Calculated properties

When CuBi in P63/mmc, #194 (uniaxial strain ∥ [1-100]: +1.2%) is calculated with PET-MAD-S 1.6 (machine-learned potential), the volume is 21.3 Å³/atom.
We ran r²SCAN+D3(BJ) on In2Al2N3Sb in P3m1, #156 and found that its volume is 16.4 Å³/atom.
We ran SevenNet-l3i5 (machine-learned potential) on Ti4Si3Ge in P2/m (+0.8% uniaxial strain along [001]) (remark: doubtful) and found that its volume is 15.0 Å³/atom.
We ran Stillinger-Weber (force field) on CdZn2S3 in P3m1, #156 (ε_biax = +0.8% in the (0001) plane) and found that its volume is 21.6 Å³/atom.
When IrCo2Si6 in P-3m1, #164 is calculated with MACE-MPA-0 (machine-learned potential), the volume is 13.8 Å³/atom.
We ran LDA on PbZnS2 in R-3m, #166 and found that its volume is 20.0 Å³/atom.
We ran PET-MAD-S 1.6 (machine-learned potential) on Zn10SSe8Te in Cm, #8 and found that its volume is 22.9 Å³/atom.
We ran PBEsol on Hg5STe4 in R3m, #160 and found that its volume is 32.7 Å³/atom.
We ran LDA on GeSc2Se2Te2 in I-4m2, #119 and found that its volume is 24.5 Å³/atom.
We ran PBEsol on TaMoC2 in P4/mmm, #123 and found that its volume is 10.6 Å³/atom.
When cubic cesium tin tribromide in Pm-3m, #221 is calculated with PET-OMat-S (machine-learned potential), the volume is 41.1 Å³/atom.
When TiSn3S3Se5 in P3m1, #156 is calculated with rev-vdW-DF2, the volume is 24.1 Å³/atom.
When MgZnAl4O8 in F-43m, #216 (ε_biax = +2.4% in the (001) plane) is calculated with MACE-MPA-0+D3(BJ) (machine-learned potential), the volume is 9.7 Å³/atom.
We ran BKS (force field) on high quartz (silicon dioxide) (ε_biax = -3% in the (10-10) plane) and found that its volume is 13.4 Å³/atom. When unstrained SiO2 (P6222) is measured, the volume is 13.23 Å³/atom (diffraction).
When NbRuO4 in Cmmm, #65 (ε_biax = -1% in the (010) plane) is calculated with PET-MAD-S 1.6 (machine-learned potential), the volume is 11.0 Å³/atom.
When HfSn3O8 in I-42m is calculated with PBE, the volume is 12.0 Å³/atom.
When 14H-carborundum in P3m1, #156 is calculated with non-SCC DFTB (tight binding), the volume is 10.5 Å³/atom. When it is measured, the volume is 10.35 Å³/atom (diffraction).
We ran PBE on Sr2TiNbO6 in P4/mmm, #123 (ε_biax = -1% in the (001) plane) and found that its volume is 12.7 Å³/atom.
When Ta2MoOs in Fm-3m, #225 (ε_biax = +1.5% in the (001) plane) is calculated with PBE, the volume is 16.8 Å³/atom.
When GaB7N8 in Imm2, #44 (under an applied pressure of 1.5 GPa) is calculated with PET-OMAD-S+D3(BJ) (machine-learned potential), the volume is 9.3 Å³/atom.
When SnSSe in P21/m (+1.6% biaxial strain in the (100) plane) is calculated with MACE-MPA-0+D3(BJ) (machine-learned potential), the volume is 24.3 Å³/atom.
We ran revPBE on FeNiF4 in Cmmm, #65 and found that its volume is 12.5 Å³/atom.
We ran r2SCAN on ScHgGe in F-43m and found that its volume is 22.6 Å³/atom.
We ran PBEsol on AuCuSn2 in Imm2, #44 and found that its volume is 20.4 Å³/atom.